r²SCAN gives $\mathrm{Li_{Mg}}$ in MgSO$_{4}$ (magnesium sulfate) in #31 (site fraction 1/4) a computed widest band gap in the vicinity of the Fermi level of 6.620 eV and a computed E$_{gap}$ (HOMO-LUMO) of 0.000 eV.

HSE06 predicts that P substituting for O in BaSr2GaO4F in I4/mcm (1 in 16) has a computed widest band gap in the vicinity of the Fermi level of 2.169 eV, a computed E$_{gap}$ (HOMO-LUMO) of 2.078 eV, a net spin magnetization integrated over the cell of 1 μ_B and a largest local magnetic moment (spin contribution) of 0.372 μ_B.

HSE06 predicts that neutral $\mathrm{V_{S}}$ (site 3 of 3) in Zn$_{6}$S$_{5}$Se in #5 (cell size N$_{atoms}$ = 36) has a computed widest band gap in the vicinity of the Fermi level of 2.774 eV and a computed E$_{gap}$ (HOMO-LUMO) of 2.774 eV.

GGA-PBEsol predicts that neutral $\mathrm{V_{Al}}$ (site 2 of 2) in In$_{2}$GaAl$_{3}$Sb$_{6}$ in #25 (cell size N$_{atoms}$ = 48) has a computed widest band gap in the vicinity of the Fermi level of 0.306 eV and a computed E$_{gap}$ (HOMO-LUMO) of 0.000 eV.

r²SCAN gives Ba substituting for La in LaAlO3 in I4/mcm (25% Ba) a computed widest band gap in the vicinity of the Fermi level of 4.362 eV and a computed E$_{gap}$ (HOMO-LUMO) of 0.000 eV. Experimentally, undoped LaAlO3 (amorphous) has a band gap of 5.6 eV.

GGA-PBEsol predicts that $\mathrm{N_{O}}$ in KRhO$_{2}$ in #166 (doped with 12.5% nitrogen) (remark: doubtful) has a computed widest band gap in the vicinity of the Fermi level of 0.520 eV.

revPBE0 gives Ac$_{3}$O$_{4}$I in #123 a computed widest band gap in the vicinity of the Fermi level of 4.665 eV and a computed E$_{gap}$ (HOMO-LUMO) of 4.665 eV.

DD-r2SCANH predicts that $\mathrm{As_{Bi}}$ in monoclinic Ba$_{2}$BiTaO$_{6}$ (site fraction 1/4) has a computed widest band gap in the vicinity of the Fermi level of 4.681 eV and a computed E$_{gap}$ (HOMO-LUMO) of 4.681 eV. Measurements on Ba2BiTaO6 (R-3) find a band gap of 3.2 eV (film, 40 nm, optical absorption).

r2SCAN+rVV10 predicts that $\mathrm{Te_{Se}}$ in Ag$_{2}$Bi$_{2}$O$_{2}$SSe in #99 (site fraction 1/4) has a computed widest band gap in the vicinity of the Fermi level of 0.750 eV and a computed E$_{gap}$ (HOMO-LUMO) of 0.750 eV.

HSE06 gives $\mathrm{Pb_{Bi}}$ in Bi$_{2}$O$_{2}$Te (bismuth oxytelluride) in #139 (site fraction 1/10) a computed widest band gap in the vicinity of the Fermi level of 0.388 eV and a computed E$_{gap}$ (HOMO-LUMO) of 0.000 eV.

LDA predicts that Zn substituting for Al in CdAl2Te4 in P-42m (1 in 8) has a computed widest band gap in the vicinity of the Fermi level of 1.318 eV and a computed E$_{gap}$ (HOMO-LUMO) of 0.000 eV.

GGA-PBEsol gives $\mathrm{Pb_{Zn}}$ (site 3 of 3) in zinc silicate-V in #74 (site fraction 1/8) a computed widest band gap in the vicinity of the Fermi level of 1.797 eV and a computed E$_{gap}$ (HOMO-LUMO) of 1.797 eV. Experimentally, undoped Zn2SiO4 (willemite, R-3) has a band gap of 5.4 eV.

HSE06 predicts that Sb substituting for Pt in PtN2 in Pa-3 (1 in 16) has a computed widest band gap in the vicinity of the Fermi level of 1.963 eV and a computed E$_{gap}$ (HOMO-LUMO) of 0.000 eV.

GGA-PBEsol gives $\mathrm{Bi_{Ag}}$ in delafossite silver indium oxide in #166 (site fraction 1/7) (remark: doubtful: the moment doesn't fit the electron count, so bands are partly filled on this k-mesh) a computed widest band gap in the vicinity of the Fermi level of 0.773 eV and a computed E$_{gap}$ (HOMO-LUMO) of 0.000 eV. As measured, undoped AgInO2 (3-layer polytype, R-3m) has a band gap of 2.05 eV (powder, diffuse reflectance).

optB88-vdW gives Lu substituting for Sn in Cu2ZnSnS4 in I-42m (1 in 4) a computed widest band gap in the vicinity of the Fermi level of 0.383 eV and a computed E$_{gap}$ (HOMO-LUMO) of 0.000 eV.

GW (G0W0 from r2SCAN) predicts that a neutral Au-on-Cs antisite in CsAuTe in Pmma (24-atom cell) has a computed widest band gap in the vicinity of the Fermi level of 2.418 eV and a computed E$_{gap}$ (HOMO-LUMO) of 2.418 eV.

r2SCAN+D3(BJ) gives Br substituting for Te (site 7 of 7) in Bi3Sb3Se2Te7 in P3m1 (1 in 21) a computed widest band gap in the vicinity of the Fermi level of 0.549 eV and a computed E$_{gap}$ (HOMO-LUMO) of 0.000 eV.

r²SCAN predicts that Ge substituting for Cd in Cd2SnO4 in Pbam (25% Ge) has a computed widest band gap in the vicinity of the Fermi level of 0.918 eV and a computed E$_{gap}$ (HOMO-LUMO) of 0.918 eV.

HSE06@PBE predicts that demicheleite-(Cl) (bismuth sulfochloride) in #62 has a computed widest band gap in the vicinity of the Fermi level of 2.494 eV and a computed E$_{gap}$ (HOMO-LUMO) of 2.494 eV. In experiments on it, the band gap is 1.89 eV (SbSI type).

DD-PBE0 gives $\mathrm{Ga_{In}}$ in K$_{2}$NaInSb$_{2}$ in #64 (site fraction 1/4) a computed widest band gap in the vicinity of the Fermi level of 1.227 eV and a computed E$_{gap}$ (HOMO-LUMO) of 1.227 eV.

GGA-PBEsol gives neutral $\mathrm{Sc_{Bi}}$ in a sheet of ScBiTe$_{3}$ (cell size N$_{atoms}$ = 35) a computed widest band gap in the vicinity of the Fermi level of 1.260 eV and a computed E$_{gap}$ (HOMO-LUMO) of 1.260 eV.

LDA predicts that ferroelectric lithium tantalate in #161 has a computed widest band gap in the vicinity of the Fermi level of 3.694 eV and a computed E$_{gap}$ (HOMO-LUMO) of 3.694 eV. Experimentally, it has an optical gap of 4.64 eV (single crystal, optical absorption).

HSE06 predicts that $\mathrm{Cl_{O}}$ (site 1 of 3) in NaPb$_{2}$O$_{6}$I in #14 (site fraction 1/24) has a computed widest band gap in the vicinity of the Fermi level of 1.637 eV, a computed E$_{gap}$ (HOMO-LUMO) of 1.637 eV, a net spin magnetization integrated over the cell of 1 μ_B and a largest local magnetic moment (spin contribution) of 0.174 μ_B.

MS-PBEl predicts that $\mathrm{Pb_{Tl}}$ in KTlI$_{2}$ in #166 (site fraction 1/7) has a computed widest band gap in the vicinity of the Fermi level of 2.676 eV and a computed E$_{gap}$ (HOMO-LUMO) of 0.480 eV.

r2SCAN+D3(BJ)-ATM gives neutral $\mathrm{Y_{La}}$ (site 1 of 2) in La$_{2}$YLuO$_{6}$ in #146 (cell size N$_{atoms}$ = 30) a computed widest band gap in the vicinity of the Fermi level of 4.410 eV and a computed E$_{gap}$ (HOMO-LUMO) of 4.410 eV.

HSE06 gives CsGaH$_{4}$ in #62 a computed widest band gap in the vicinity of the Fermi level of 6.162 eV and a computed E$_{gap}$ (HOMO-LUMO) of 6.162 eV.

AM05 predicts that Ge substituting for Si in Ba2SiO4 in P21/m (1 in 8) has a computed widest band gap in the vicinity of the Fermi level of 4.459 eV and a computed E$_{gap}$ (HOMO-LUMO) of 4.459 eV.

HSE06 gives neutral $\mathrm{V_{Bi}}$ (8-fold site) in Ba$_{4}$Bi$_{2}$O in #11 (cell size N$_{atoms}$ = 28) a computed widest band gap in the vicinity of the Fermi level of 0.209 eV, a computed E$_{gap}$ (HOMO-LUMO) of 0.188 eV and a net spin magnetization integrated over the cell of 1 μ_B.

HSE06 gives neutral $\mathrm{Hf_{i}}$ in HfAuAl in #216 (cell size N$_{atoms}$ = 48) (remark: doubtful: the moment doesn't fit the electron count, so bands are partly filled on this k-mesh) a computed widest band gap in the vicinity of the Fermi level of 0.418 eV, a computed E$_{gap}$ (HOMO-LUMO) of 0.000 eV, a net spin magnetization integrated over the cell of 2.75 μ_B and a largest local magnetic moment (spin contribution) of 1.026 μ_B.

HSE06 gives neutral $\mathrm{V_{Gd}}$ in KGdS$_{2}$ in #166 (cell size N$_{atoms}$ = 28) a computed widest band gap in the vicinity of the Fermi level of 2.754 eV, a net spin magnetization integrated over the cell of 39 μ_B and a largest local magnetic moment (spin contribution) of 7.016 μ_B. In experiments on KGdS2 (R-3m), the band gap is 3.76 eV (doped, band edge in photoluminescence excitation).

HSE06 predicts that K$_{2}$H$_{6}$PbO$_{6}$ in #148 has a computed widest band gap in the vicinity of the Fermi level of 3.899 eV and a computed E$_{gap}$ (HOMO-LUMO) of 3.899 eV.

HSE06 predicts that VNbO4 in Pmma (remark: doubtful) has a computed widest band gap in the vicinity of the Fermi level of 1.290 eV.